Calculated properties

Mg2HgZnS4 (I-42m) by PET-OMat-S+D3(BJ) (machine-learned potential) → E_form -1.0 eV/atom
CuMnO2 (P-1) by WC → maximum local spin moment 3.446 μ_B [expt.: ordered moment = 3.05 μB (triclinic, magnetically ordered, powder, for Mn, earlier neutron diffraction)]
HfPd4Al3 (R-3m), under biaxial strain of -3% in the (0001) plane by SCAN → D(E) averaged from about 0.2 eV below to about 0.2 eV above E_F 0.499 states/eV per atom
HgSnSeTe (Amm2) by RPA@r2SCAN → E_form -0.1 eV/atom
Pb3Ge2Sn (I-4m2) by SevenNet-0 (machine-learned potential) (remark: without LO-TO splitting) → maximum zone-center phonon frequency (no LO-TO splitting) 180 cm⁻¹
H8TiAs2F6 (P-3m1) by HSE06+D3 → density 2.702 g/cm3, nearest-neighbor distance averaged over all atoms 1.643 Å, unit-cell edge length a 6.539 Å, c-axis lattice parameter 5.308 Å, average nearest-neighbor distance at the 4-coordinate As site 1.480 Å
ordered Mg0.2Zn0.8Se0.4Te0.6 (R3m), +1% uniaxial deformation along [11-20] by MACE-MPA-0 (machine-learned potential) → V/N 28 Å3/atom
Mg2PbZnTe4 (Cm) by DFT-r2SCAN → calculated E_g (direct) 1.888 eV
Ca3Sc3Sn2TaO14 (P321), at 12 GPa by SevenNet-l3i5 (machine-learned potential) → V/N 13 Å3/atom
GeSi13 (Cm), -0.8% uniaxial deformation along [010] by Tersoff (force field) → V/N 20 Å3/atom
AlAsSiS (P3m1), +1% biaxial strain in the (0001) plane, other dimensions held by rMGGAC → harmonic mean of the directional hole effective masses 0.642 m₀, optical transition energy (median) 5.663 eV
Pt2Sn3 (P21/m) by DFT (LDA) → D(E) averaged from about 0.2 eV below to about 0.2 eV above E_F 0.375 states/eV per atom
GaSc2N3 (Cmcm), under biaxial strain of -1.5% in the (100) plane by DFT-r2SCAN → unit-cell edge length a 3.611 Å, b 18.72 Å, c-axis lattice parameter 4.435 Å, density 4.469 g/cm3, nearest-neighbor distance averaged over all atoms 2.039 Å, shortest Ga–X distance (X in the first shell) 1.928 Å
Mn3Ga (P63/mmc), P = 4 GPa by DFT-PBEsol (remark: not the ground state) → net magnetic moment μ 0.7 μB/atom [expt.: Mn3Ga (D0_22, I4/mmm) at ambient pressure: saturation moment per atom = 0.1 μB]
B7N5P2 (R3m) by DFT-PBEsol → E_form -0.7 eV/atom
CGe13Si2 (P3m1), under biaxial strain of +2% in the (0001) plane by rMS-RPBEl → D(E) averaged from about 0.4 eV below to about 0.4 eV above E_F 0.066 states/eV per atom
Pt2Al (Pmma), -3% biaxial strain in the (100) plane, other dimensions held by rMS-RPBEl → calculated band-gap energy 0.0 eV
GaB4P5 (R3m) by DFT-PBEsol → D(E) averaged from about 0.2 eV below to about 0.2 eV above E_F 0.106 states/eV per atom
MgMnCuPt (F-43m) by DFT-PBEsol (remark: not the ground state) → D(E) averaged from about 0.2 eV below to about 0.2 eV above E_F 0.489 states/eV per atom, average electron speed at the Fermi level 6.338 10⁵ m/s, spin polarization P close to the Fermi level -26.95 %, maximum local spin moment 3.697 μ_B
Ru2Si (Fm-3m) by DFT-r2SCAN → E_form -0.1 eV/atom
delafossite CuGaO2 (R-3m), +1.12% shear strain between [1-100] and [0001] by DFT-r2SCAN → conduction-band effective mass 0.48 m₀
FeBr4 (I-42m) by DFT (LDA) → net magnetic moment μ 0.8 μB/atom
LiCuAg3Zn4 (Imm2), +1.5% biaxial strain in the (010) plane, other dimensions held by DFT-PBEsol → calculated band-gap energy 0.0 eV
TbNiC2 (Amm2) by DFT-PBEsol → net magnetic moment μ 1.5 μB/atom